monoclinic Na4PdPtSe4 (Cm, no. 8) was studied in DFT-PBEsol, where its atomic volume equals 22 Å³/atom. Within PET-OMat-S (machine-learned potential), rhombohedral CsYIn2Br6 (R3, no. 146) is found to have an atomic volume of 43 Å³/atom. rhombohedral Na2SnTeO6 (R3, no. 146) was studied in DFT-r2SCAN, where its atomic volume equals 13 Å³/atom. In experiments on Na2SnTeO6 (P21/c), the volume is 11.35 Å³/atom (diffraction). Within r2SCAN+rVV10, tetragonal Ti4NiPd (P4/mmm, no. 123) is found to have an atomic volume of 15 Å³/atom. Within PET-OMAD-S (machine-learned potential), Ag2PdSn (P4/mmm) is found to have an atomic volume of 17 Å³/atom. Within DFT-r2SCAN, MoNi2 (Cmcm) is found to have an atomic volume of 12 Å³/atom. monoclinic W3Ge5As (C2, no. 5) was studied in HISS, where its atomic volume equals 15 Å³/atom. orthorhombic Zr2AuCu (Pmm2, no. 25) was studied in DFT-r2SCAN, where its atomic volume equals 19 Å³/atom. orthorhombic Ti3CoIr2Al6 (Cmmm, no. 65) was studied in PET-OMAD-S (machine-learned potential), where its atomic volume equals 14 Å³/atom. Within PET-OMat-S (machine-learned potential), β-BaZrF6 (+1.5% isotropic strain within the (001) plane) is found to have an atomic volume of 16 Å³/atom. As measured, unstrained BaZrF6 (Cmme) has a volume of 15.02 Å³/atom (293 K, diffraction). orthorhombic ordered Sn0.25Si0.75 (Imm2, no. 44) (+0.8% strain applied along the [001] axis) was studied in r2SCAN+rVV10, where its atomic volume equals 23 Å³/atom. monoclinic MgSe2 (C2/m, no. 12) was studied in HSE03, where its atomic volume equals 25 Å³/atom. CdMg4S4Se (I-4m2) (-1.5% biaxial strain in the (110) plane) was studied in optB86b-vdW, where its atomic volume equals 24 Å³/atom. Within DFT (LDA), cubic RaSnO3 (Pm-3m, no. 221) is found to have an atomic volume of 14 Å³/atom. Within WC, tetragonal BaAuGaSn2 (I4mm, no. 107) is found to have an atomic volume of 26 Å³/atom. monoclinic LiO8 (C2, no. 5) (-0.8% isotropic strain within the (001) plane) was studied in DFT-PBEsol, where its atomic volume equals 10 Å³/atom.